Formula; Symmetry; System; Theory; Remark; Result; expt.
cubic GaTa4Te4Se4; F-43m; -; DFT-r2SCAN; -; contrast of the reflectance between polarisations at 555 nm 0 points; -
monoclinic Ni3Mo2O8(TeO3); C2/m; -; Boltzmann equation in r2SCAN+U; -; "share of the lattice thermal conductivity that is tunnelling between modes at 300 K by the Boltzmann equation in r2SCAN+U 8.07 %; mean width of the phonons, as a share of their frequency, in r2SCAN+U at 300 K 1.7 %"; -
tetragonal Ga2GeO5; I41/amd; (001) surface plane; DFT-r2SCAN; may be polar; surface energy 2.52 J/m2; -
melilite-type barium magnesium disilicate; -; -; DFT-r2SCAN; -; "density 4.24 g/cm³; energy above competing phases -18 meV/atom; cohesive energy 6.14 eV/atom"; Ba2MgSi2O7 (phase not stated): density = 4.26 g/cm³ (Eu-doped)
monoclinic TiPN3; C2/c; -; r2SCAN, harmonic; -; "lowest optical phonon at Γ (negative if imaginary) by r2SCAN -65 cm⁻¹; highest phonon at Γ without the LO shift by r2SCAN 1022 cm⁻¹; lowest phonon among the waves that double the cell (negative if imaginary) by r2SCAN -74 cm⁻¹; most imaginary phonon (negative, or 0 if there is none) by r2SCAN -74 cm⁻¹; top of the phonon spectrum by r2SCAN 1096 cm⁻¹"; -
Ta3Zn2N; P4132; -; DFT-r2SCAN; -; "shear modulus 133 GPa; Young's modulus 334 GPa"; -
tetragonal GdPd2O4; I41/a; (110) surface plane; DFT-r2SCAN; -; surface energy 1.55 J/m2; -
tetragonal Ti3ZnO; P4/mbm; -; DFT-r2SCAN; -; bulk modulus 153 GPa; -
monoclinic Cu2ZnSiSe2S2; Pc; temperature: 600, bands: hse06, carriers: holes, doping: 19; derived from AMSET without the carriers' screening of phonons (r2SCAN's bands fitted to HSE06's, with spin-orbit coupling), and from the phonons' Boltzmann equation (r2SCAN); -; peak figure of merit with holes at 600 K for the lattice scaled from 300 K 0.272; -
triclinic BaRe2O8·H2O; P-1; -; r2SCANh; without LO-TO splitting; top optical phonon 3700 cm-1; -
tetragonal Sc2MoO6; P42/mnm; -; Boltzmann equation in r2SCAN; -; "share of the lattice thermal conductivity that is tunnelling between modes at 300 K by the Boltzmann equation in r2SCAN 11.44 %; ratio of the best direction's lattice thermal conductivity to the worst's at 300 K by the Boltzmann equation in r2SCAN 1.04; lattice thermal conductivity in its worst direction at 300 K by the Boltzmann equation in r2SCAN 7.03 W/(m K); mean width of the phonons, as a share of their frequency, at 300 K by the Boltzmann equation in r2SCAN 3.85 %; mean lattice thermal conductivity at 300 K by the Boltzmann equation in r2SCAN 7.13 W/(m K)"; -
orthorhombic LiCaSb; Pnma; -; DFT-r2SCAN; -; "density 3.80 g/cm³; energy above competing phases -85 meV/atom; cohesive energy 3.18 eV/atom"; -
tetragonal CuCd2AlS4; I-4; -; MPB, on r2SCAN with the gap of HSE06; -; least pitch of two waveguides at 1310 nm 1553 nm; -
antifluorite magnesium silicide; -; -; DFT-r2SCAN; -; volume 21.1 Å³/atom; volume = 21.22 Å³/atom (diffraction)
hexagonal La3BeCrS7; P63; -; DFT-HSE06; -; computed band gap 2.16 eV; -
Ba5Nb4O15; P-3m1; -; DFT-HSE06; -; static permittivity 104.1; static permittivity = 42 (powder, microwave dielectric resonator)